Computed values

compound, symmetry, system, theory, remark, result, expt.
ZnNiFe2C, "P4/mmm, No. 123", -, RPA@PBEsol, doubtful: it includes the strain energy of another functional's geometry, energy of mixing from Fe3ZnC and Ni3ZnC in the Pm-3m structure 7.266 meV/atom, -
ordered HgS0.8Te0.2, "I-4m2, No. 119", -, SCAN+rVV10, doubtful: it includes the strain energy of another functional's geometry, formation energy -0.17 eV/atom, -
PtNiNb, "C2/c, No. 15", biaxially strained by +4.5% in the (001) plane, DFT (PBEsol), -, lowest optical phonon at the zone centre (negative if imaginary) 78.20 cm⁻¹, -
Ga2ScYN4, "P4/mmm, No. 123", -, r2SCAN meta-GGA, -, calculated band gap 0.00 eV, -
In2NaCl3, "Immm, No. 71", -, r2SCAN meta-GGA, -, formation energy -1.30 eV/atom, -
ordered Mg0.2Cd0.8S, "R3m, No. 160", -3.6% biaxial (11-20) strain at constant perpendicular cell length, r2SCAN meta-GGA, -, lowest optical phonon at the zone centre (negative if imaginary) 24.71 cm⁻¹, -
InAgSr, "Imm2, No. 44", -, HSE12s, without LO-TO splitting, highest zone-center phonon 131 cm-1, -
VCuMgO4, "Cmcm, No. 63", -, RPA@r2SCAN, -, formation energy -2.20 eV/atom, -
ordered Mg0.75Zn0.25O, "I4/mmm, No. 139", -, DFT-LDA, doubtful: it includes the strain energy of another functional's geometry, formation energy -2.71 eV/atom, -
skippenite (Bi2Se2Te), R-3m, +0.75% biaxial strain in the (0001) plane, SCAN+rVV10, -, volume 30.7 Å³/atom, unstrained Bi2Se2Te (R-3m): volume = 29.43 Å³/atom (diffraction)
HgBeS2, "Cm, No. 8", biaxially strained by +0.75% in the (001) plane, r2SCAN meta-GGA, -, calculated smallest direct gap 1.490 eV, -
Cs4Si2AsP3, "Cm, No. 8", -, r2SCAN+D4, -, electron effective mass 0.57 m_e, -
MoTaSe3Te, "P3m1, No. 156", -, PBEsol+SOC, -, calculated band gap 0.00 eV, -
ZnPb3S2Te2, "R3m, No. 160", -, DFT-LDA, -, electron effective mass 0.54 m_e, -
AuCoSr2P2, "P-6m2, No. 187", -, r2SCAN meta-GGA, -, calculated band gap 0.00 eV, -
Ga3AlP2Bi2, "Amm2, No. 38", -, DFT (PBEsol), without LO-TO splitting, highest zone-center phonon 386 cm-1, -
CoRu2Mo, "P4/mmm, No. 123", -, r2SCAN meta-GGA, -, volume 13.1 Å³/atom, -
Ta2Cr3Mn, R-3m, -, AM05, doubtful: it includes the strain energy of another functional's geometry, formation energy -0.15 eV/atom, -
MnCo2Sn, Fm-3m, +3% uniaxial strain along [110], DFT-LDA, -, magnetic moment 1.25 μB/atom, "unstrained MnCo2Sn (Fm-3m): saturation moment per atom = 1.225 μB (polycrystal, 4.2 K, magnetisation at 70 kOe)"
Rb2SrSn2Se4, C2/m, -, PET-MAD-S 1.6 (machine-learned potential), -, volume 33.4 Å³/atom, -
ordered Mg0.25Zn0.75S, "P-4m2, No. 115", -, QSGW, -, calculated smallest direct gap 4.522 eV, "Mg0.25Zn0.75S (alloy, P63mc): band gap = 3.95 eV (film, 300 K, optical transmission)"
AgTi4C2Sb, "P-6m2, No. 187", -, BLYP, doubtful: it includes the strain energy of another functional's geometry, formation energy -0.58 eV/atom, -
TaNi6Ga, P-6m2, -, HISS, -, calculated band gap 0.00 eV, -
P2Se, P21/m, -, rSCAN, doubtful: it includes the strain energy of another functional's geometry, formation energy -0.01 eV/atom, -
NiAgIn4, P4/mmm, -, DFT (PBEsol), -, formation energy -0.09 eV/atom, -
Al3GaZn2O8, "R-3m, No. 166", biaxially strained by -1.2% in the (0001) plane, HSE06 hybrid DFT, -, calculated band gap 5.63 eV, -
Be4S3O, P-43m, -, DFT (PBEsol), -, mean electronic relative permittivity 5.266; long-wavelength refractive index (mean over directions) 2.295; birefringence (extraordinary less ordinary index) 0.000, -
CoCuS2, "P21/m, No. 11", -, HSE06 hybrid DFT, doubtful, highest zone-centre vibration of the computed cell 466.5 cm⁻¹, -
VRuHfN3, "Imm2, No. 44", -, TM, "doubtful: a missing or small moment may come from starting with too little spin, or none", density of states within about 0.2 eV of the Fermi level 0.484 states/eV per atom, -
ScZnCuSe3, "Cm, No. 8", lattice fixed to that of CuZnGaSe3, HISS, -, calculated smallest direct gap 2.507 eV, -
CuPt2Ta, "I4/mmm, No. 139", -, DFT (PBEsol), -, elastic Debye temperature 320.7 K, -
CdAg2Se4, "I41/a, No. 88", -, r2SCAN+rVV10, doubtful: the cell's symmetry or starting geometry may have kept it from a lower structure, volume 22.6 Å³/atom, -